Computed values

Crystal  Space group  System  measured  Functional  Calculated band gap [eV]
Cu3VTe4  P-42m  -  -  hybrid DFT (HSE06)  0.4
diselenium pentoxide (Se2O5)  P2_1/c  -  -  G0W0 with spin-orbit coupling  5.7
Sr7Sn10As12  C2/m  -  -  r2SCAN+rVV10  0.0
Sr3IrO6  Ia-3  -  -  hybrid DFT (HSE06)  2.2
LaN2W  Pnma  -  -  DFT (r2SCAN)  0.0
CuS7SnY3  P6_3  -  -  hybrid DFT (HSE06)  2.5
Cu3S2Se2V  Cmm2  -  -  r2SCANh  1.7
KNb4Pb2Sn3Ti8Tl  C2/m  -  -  r2SCAN+rVV10  0.0
Ba6Ca4O25V6  P-3  -  -  DFT (r2SCAN)  2.9
LiGd2SiB3O10  P21  -  -  hybrid DFT (HSE06)  6.8
CdNa2  P6_3/mmc  -  -  r2SCAN+rVV10  0.0
alpha-tin selenide  Pnma  spin-unpolarized  SnSe (orthorhombic Pnma layered): band gap = 0.83 eV (295 K, near-infrared absorption spectroscopy)  r2SCAN+rVV10  0.9
Mg63Zn8GeN48  P3  -  -  hybrid DFT (HSE06)  0.9
Mg31O40RuZn8  P4/mmm  -  -  hybrid DFT (HSE06)  2.8
Hf6Lu7N14Sc  R-3  -  -  DFT (r2SCAN)  0.0
Br3Mg2S2  P-1  -  -  hybrid DFT (HSE06)  3.1
bismuth dioxide (BiO2)  C2/c  -  BiO2 (monoclinic, C2/c): optical gap = 2.0 eV (powder, UV-Vis diffuse reflectance)  DFT (r2SCAN)  1.2
Be2ISb  I-42d  -  -  hybrid DFT (HSE06)  2.4
BaPtAl  P213  -  -  DFT (r2SCAN)  0.0
CsF2NbO5W  Pmn2_1  -  -  hybrid DFT (HSE06)  3.3
Cu3PS2Se2  P-42_1m  -  -  hybrid DFT (HSE06)  1.5
BaCuNaO5Sc2Sr2Te2  Cmme  -  -  DFT (r2SCAN)  2.4
parakeldyshite (Na2O7Si2Zr)  -  -  -  hybrid DFT (HSE06)  6.5
Mg2S4Sn  P4_122  -  Mg2S4Sn (orthorhombic, Pnma): band gap = 2.05 eV (approximate)  hybrid DFT (HSE06)  2.5
Co5Cr2Ge5TiW2  Imm2  -  -  DFT (r2SCAN)  0.0
AgK2SbTe3  P2_13  -  -  r2SCAN+rVV10  1.5
HfIn2O5  Pnma  -  -  DFT (r2SCAN)  2.2
BeO2Zn  I-42d  -  -  hybrid DFT (HSE06)  4.6
SrCa2Pb4S7  C2/m  -  -  hybrid DFT (HSE06)  2.4
Ac2SiSe  I41/amd  -  -  hybrid DFT (HSE06)  0.0
K2NbO6Ta  P4mm  -  KTa0.5Nb0.5O3 (alloy): band gap = 3.6 eV  hybrid DFT (HSE06)  3.2
Al3HgIr2  P4/nmm  -  -  DFT (r2SCAN)  0.0